Computed values

Task: estimate the HSE06 result for SbPSe₃ (Cc, #9).
Answer: calculated Eg 1.19 eV

Q: What does r²SCAN give for disodium tin trioxide (C2/m, #12)?
A: The static dielectric constant ε0 is 8.7.

Task: estimate the r²SCAN result for Sc₂SnB₂ (R3̄m, #166).
Answer: crystal density 5.08 g/cm^3, atomisation energy per atom 5.48 eV/atom and N(EF) 0.588 per eV per atom

Task: estimate the r²SCAN result for In(SH)S (Pmn2₁, #31).
Answer: mean atomic volume 18.4 Å3/atom

Task: estimate the r²SCAN result for LaYAg₂ (Fm3̄m, #225).
Answer: crystal density 7.10 g/cm^3, formation energy with respect to competing phases 24 meV per atom, atomisation energy per atom 3.72 eV/atom and N(EF) 0.64 per eV per atom

Q: What does at 0 K, r2SCAN give for Tl₈B₂Se₆BrCl (R3m, #160)?
A: The largest clamped electro-optic coefficient is 17.50 pm/V, the n³r^S in the optimum orientation is 302.5 pm/V and the maximum clamped EO figure of merit n³r/εr (εr in the field direction) is 11.04 pm/V.

Q: What does r2SCAN, for the best-conducting or the mean polarisation give for ZrP (Fm-3m) (remark: above a zero of ε1 at 1.99 eV that is too damped to count)?
A: The lowest plasmon energy for the electric field along the most conductive direction or averaged over directions is 18.87 eV.

Task: estimate the PBEsol, Reuss's bound at 300 K result for HgIn₃Sb₃Te (R3m, #160).
Answer: PBEsol-calculated K_Reuss at room temperature 41.1 GPa

Task: estimate the r2SCAN+rVV10 result for antiperovskite Mg3AsN (Pm-3m).
Answer: crystal density 3.64 g/cm^3, formation energy with respect to competing phases -49 meV per atom and atomisation energy per atom 3.58 eV/atom

Q: What does linear response in r2SCAN give for YAu₂ (I4/mmm, #139)?
A: The electron-phonon mass enhancement parameter λ at the r2SCAN level is 0.22.

Q: What does DD-r2SCANH with spin-orbit coupling give for La2MgSnO6 (R-3)?
A: The calculated Eg is 7.09 eV.

Task: estimate the r²SCAN result for InAlSiO₄ (Pna2₁, #33).
Answer: ΔEf -2.66 eV/atom

Q: What does r²SCAN give for K2AuAs (Cmcm)?
A: The ΔEf is -0.62 eV/atom.

Q: What does rev-vdW-DF2 give for KAs₄O₆Br (P6/mmm, #191)?
A: The total magnetic moment per atom is 0.00 Bohr magnetons per atom.

Q: What does r²SCAN give for Li12In4AsP7 (C2)?
A: The total magnetic moment per atom is 0.00 Bohr magnetons per atom.

Task: estimate the r²SCAN result for TiGeSi (Cmcm, #63).
Answer: crystal density 5.43 g/cm^3, formation energy with respect to competing phases 56 meV per atom, atomisation energy per atom 4.89 eV/atom and N(EF) 0.23 per eV per atom

Task: estimate the r²SCAN result for NaZnP (P4/nmm).
Answer: ε∞ 7.86, minimum optical vibrational frequency 117 1/cm, maximum phonon frequency ω_max at Γ (with NAC) 321 1/cm and vibrational frequency of sodium moving in phase with its own copies 156 1/cm

Task: estimate the r²SCAN result for ThTaN₃ (R3̄c, #167).
Answer: crystal density 11.54 g/cm^3 and atomisation energy per atom 7.34 eV/atom

Q: What does r²SCAN give for Hf₆ZnSb₂ (P6̄2m, #189)?
A: The mean atomic volume is 20.9 Å3/atom.

Q: What does r2SCAN+rVV10 give for Lu₂ZrSb₂ (P4/nmm, #129)?
A: The calculated Eg is 0.00 eV.

Q: What does r²SCAN give for MgHg(CO3)2 (R-3)?
A: The B0 is 106 GPa.

Q: What does PBEsol give for YFe₂Al₁₀ (Cmcm, #63)?
A: The ΔEf is -0.36 eV/atom.

Q: What does PBEsol give for rock salt scandium monosulphide?
A: The mean atomic volume is 17.0 Å3/atom.
When it is measured, the volume is 17.23 Å³/atom (diffraction).

Task: estimate the r²SCAN result for LuAgSe₂ (R3̄m, #166).
Answer: crystal density 7.83 g/cm^3, formation energy with respect to competing phases 33 meV per atom and atomisation energy per atom 4.39 eV/atom
When LuAgSe2 (orthorhombic, AgErSe2 type, P212121) is measured, the density is 7.64 g/cm³ (X-ray density).

Task: estimate the r²SCAN result for AuF (P63/mmc).
Answer: calculated Eg 0.00 eV

Q: What does r2SCAN+rVV10 give for Li₂Ge₃ON₄ (Pca2₁, #29)?
A: The ΔEf is -0.85 eV/atom.

Q: What does PBEsol give for V₂GaC (P6₃/mmc, #194)?
A: The intrinsic resistivity at 300 K is 18.3 μΩ cm.

Task: estimate the r²SCAN result for Rb₃TlPb₄O₆ (R3, #146).
Answer: crystal density 6.87 g/cm^3 and atomisation energy per atom 3.60 eV/atom

Q: What does r²SCAN give for LaPtSn (P6̄2m, #189) (wavelength: 633, thickness: 10)?
A: The lowest plasma energy ħω_p over all polarisations is 1.60 eV, the R(633 nm) is 57 %, the plasmonic quality factor −ε1/ε2 at 633 nm is 0.03, the lightness L* is 76, the CIELAB a* is 5 and the yellowness (b*) is 3.

Q: What does r²SCAN give for LiLuAl₂ (Fm3̄m, #225)?
A: The ΔEf is -0.23 eV/atom.

Q: What does r²SCAN give for Th3Hf(CN2)2N4 (C2)?
A: The crystal density is 8.61 g/cm^3 and the atomisation energy per atom is 6.90 eV/atom.

Q: What does r²SCAN give for CaBN (C2/m, #12)?
A: The crystal density is 2.65 g/cm^3, the atomisation energy per atom is 5.39 eV/atom and the N(EF) is 0.192 per eV per atom.